Computed values

We ran HSE06 on orthorhombic Al3B2As5 [Imm2] and found that its calculated band gap is 1.34 eV.
When a lead substitutional on aluminum in cubic WAl12 [Im-3] (1 in 24) is calculated with r²SCAN (remark: doubtful), the substitution energy is 1.33 eV.
When neutral antisite scandium on the cobalt sublattice in tetragonal ScCo4Al8 [I4/mmm] (26-atom cell) is calculated with r2SCAN+rVV10, the density of states within about 0.4 eV of the Fermi level is 0.510 states/eV per atom.
We ran r2SCAN+rVV10 on the (110) surface of Cs2Ni3S4 [Fmmm] (7.6 Å film) and found that its magnetic moment is 0.15 μB per atom.
When a nickel substitutional on iridium in cubic Ti6IrBi [Pm-3] (1 in 4) is calculated with HSE06, the substitution energy is 2.19 eV.
When a neutral Al vacancy (site 5 of 7) in CoAl3 [P-1] (32-atom cell) is calculated with r²SCAN (remark: doubtful: a label or description may not fit the structure that was computed), the mean outward shift of the defect site's first shell of neighbours is 0.167 Å.
When the tetragonal BaZnGe3 (100) surface [I4mm] (4.7 Å film) is calculated with PBEsol (remark: doubtful), the density of states within about 0.2 eV of the Fermi level is 0.521 states/eV per atom.
When the hexagonal Sc6PtSe2 (10-10) surface [P-62m] (6.5 Å film) is calculated with HSE12s (remark: doubtful: it includes the strain energy of another functional's geometry), the surface energy is 0.67 J/m².
When neutral antisite silver on the lanthanum sublattice in monoclinic LaAg2O4 [C2/c] (28-atom cell) is calculated with HSE06 (remark: doubtful: the run may have ended in a false, metastable or unconverged electronic or spin state), the density of states within about 0.4 eV of the Fermi level is 0.255 states/eV per atom.
When neutral antisite thallium on the molybdenum sublattice (5-fold site) in triclinic TlMo2O2Cl7 [P-1] (24-atom cell, from the pure elements) is calculated with PBEsol, the formation energy is 4.64 eV.
When the tetragonal MgPtIn (110) surface [I4mm] (14.7 Å film) is calculated with optB88-vdW, the work function is 4.49 eV.
When Mo3Ni [Pm-3n] is calculated with mBEEF, the density of states within about 0.4 eV of the Fermi level is 1.047 states/eV per atom.
When a neutral carbon interstitial in trigonal NaBa3Ru2O9 [P-3m1] (30-atom cell, from the pure elements) is calculated with rMS-RPBEl (remark: doubtful: it includes the strain energy of another functional's geometry), the formation energy is 1.55 eV.
We ran HSE06 on the (11-20) surface of YScSe2 [P-3m1] (9.5 Å film) and found that its calculated band gap is 0.00 eV.
We ran vdW-DF2 on the (010) surface of Ca2FeReO6 [P21/c] (11.1 Å film) (remark: doubtful) and found that its density of states within about 0.2 eV of the Fermi level is 0.290 states/eV per atom, its spin polarisation near the Fermi level is -73.10 % and its largest spin moment on one atom is 3.356 μB.
We ran r²SCAN on a strontium substitutional on yttrium in tetragonal YB2C2 [I4/mcm] (1 in 8) (remark: doubtful) and found that its substitution energy is 0.90 eV.
When Au2Ag2Ga [C2/c] is calculated with PBEsol, the density of states within about 0.4 eV of the Fermi level is 0.302 states/eV per atom.
We ran r2SCAN+SOC on the trigonal ScHfN (11-20) surface [P3m1] (6.4 Å film) and found that its density of states within about 0.2 eV of the Fermi level is 0.847 states/eV per atom.
We ran HISS on alpha-NaVO3 and found that its calculated band gap is 5.76 eV. In the lab, it shows a band gap of 3.1 eV (powder, 295 K, diffuse reflectance).
When monoclinic Sc2AgGa2 [C2/m] is calculated with LDA, the density of states within about 0.2 eV of the Fermi level is 0.637 states/eV per atom.
We ran PBEsol on neutral antisite lutetium on the yttrium sublattice (site 2 of 3) in trigonal La2Y3LuO9 [P3m1] (45-atom cell, from the pure elements) and found that its formation energy is 0.25 eV.
We ran HSE06 on the tetragonal LaNbPO (100) surface [P4/nmm] (8.0 Å film) and found that its density of states within about 0.2 eV of the Fermi level is 0.430 states/eV per atom.
When Cu substituting for Ni in IrNi [R-3m] (1 in 16) is calculated with r2SCAN+rVV10, the substitution energy is 0.17 eV.
We ran r2SCAN+D3(BJ) on monoclinic Zr2TaS6 [C2/m] and found that its volume is 21.5 Å³ per atom.